DFT results

| Compound | Symmetry | System | Functional | Remark | Result | measured |
|---|---|---|---|---|---|---|
| CdCuSSe | Pmm2 | - | MACE-MPA-0 (machine-learned potential) | - | energy of formation -0.33 eV/atom | - |
| MnSe (manganese selenide) | P63/mmc, #194 | - | MS2 | not the ground state | net moment 2.48 μB/atom | - |
| RbZn4As3 | P4/mmm, #123 | ε_[110] = +0.8%, uniaxial | DFT (PBEsol) | - | volume 21.8 Å³/atom | unstrained RbZn4As3 (P4/mmm): volume = 22.52 Å³/atom (200 K, diffraction) |
| ordered AlP0.75As0.25 | Amm2, #38 | - | DFT (PBE) | - | lattice constant a 3.932 Å; lattice constant b 7.865 Å; lattice constant c 11.12 Å; density 2.663 g/cm³; mean distance to the nearest neighbour 2.395 Å; shortest distance from Al to its first shell of neighbours 2.380 Å | - |